Calculated properties

Cs3Ca2F7 (I4/mmm) | r²SCAN+rVV10 | volume 19.8 Å³ per atom
MgAl₂S₄ (magnesium thioaluminate) (Imma) | r²SCAN | volume 18.5 Å³ per atom; vs experiment: MgAl2S4 (Pnma): volume 19.10 Å³/atom (diffraction)
Ba1 Pd1 Sn3 (I4mm) | r²SCAN | volume 27.3 Å³ per atom
KBaBiWO6 (F-43m) | r²SCAN+rVV10 | volume 15.2 Å³ per atom
Al1 C2 Cr3 (P6₃/mmc) | r²SCAN | volume 10.9 Å³ per atom
C48 Mg31 Nb1 (Cm) | r²SCAN | volume 10.8 Å³ per atom
Ba3 Ga2 Pt1 (Pnma) | r²SCAN | volume 34.7 Å³ per atom
Ba1 Ca1 In4 Se8 (Fddd) | HSE06 | volume 30.0 Å³ per atom
ThFeAl4 (Cmcm) | r²SCAN | volume 18.3 Å³ per atom
Ag1 Tb1 Te2 (P4̄2₁m) | rev-vdW-DF2 | volume 29.1 Å³ per atom
Sr3(BO3)As (P63/mmc) | r²SCAN+rVV10 | volume 19.4 Å³ per atom
Ag1 Au1 Sn1 Te3 (P2₁/m) | r²SCAN+rVV10 | volume 26.6 Å³ per atom
BaB4O7 (Pnma) | r²SCAN | volume 8.9 Å³ per atom
Rb2MnAs2 (Ibam) | r²SCAN | volume 33.1 Å³ per atom
Ba1 Bi1 Cu2 Sb1 (P4/nmm) | r²SCAN+rVV10 | volume 24.2 Å³ per atom
SrTb2Se4 (Pnma) | HSE06 | volume 28.0 Å³ per atom